Calculated properties

Na2MgGeTe4 in I-42m | hybrid DFT (HSE06) | calculated band gap 0.9 eV
Ti5As3 in Pnma, (021) surface | DFT (r2SCAN) | workfunction 4.0 eV
Cu3MgV4O14 in P1 | Boltzmann equation in the hybrid HSE06 (remark: without scattering by spins) | ratio of the largest to the smallest principal lattice thermal conductivity at 300 K calculated with the HSE06 hybrid functional 2.34 | smallest principal value of the lattice thermal conductivity tensor at 300 K (HSE06) 1.08 W/m·K | average κL at 300 K (HSE06, BTE) 1.93 W/m·K
LaInO in P4/nmm | hybrid DFT (HSE06) | net magnetization 0.0 μB/atom
TmMg16Al12 in I-43m | DFT (r2SCAN) | crystal density 2.57 g cm⁻³ | energy above the lowest-energy combination of other phases 5 meV per atom | electronic DOS g(EF) 0.38 per eV per atom
molybdenum trioxide (MoO3) in Pbcn, (102) surface | DFT-PBEsol | γ_surf 0.4 J/m²
Na8Cd in I4/mmm | r²SCAN+rVV10 | net magnetization 0.0 μB/atom
Zr2CuSb3 in P-4m2, compare: mixture | DFT (LDA) | V0 (LDA) 20.90 Å^3/atom | LDA-calculated formation enthalpy ΔHf at 0 K -0.522 eV per atom; vs expt.: volume = 22.51 Å³/atom (diffraction)
Zr5CuSn3 in P63/mcm | DFT (r2SCAN) | rigidity modulus 70 GPa | elastic modulus 176 GPa
GaSnS3 in P-31m | r²SCAN+rVV10 | net magnetization 0.0 μB/atom
Fe2O(BO3) warwickite in P21/c | r²SCAN+U | site magnetic moment (max.) 3.95 μB | volume magnetization μ0M 0.00 T | E(lowest non-FM order) − E(FM) -45 meV per magnetic atom
Pd2InAl in P4/mmm, (110) surface | DFT (r2SCAN) | workfunction 4.6 eV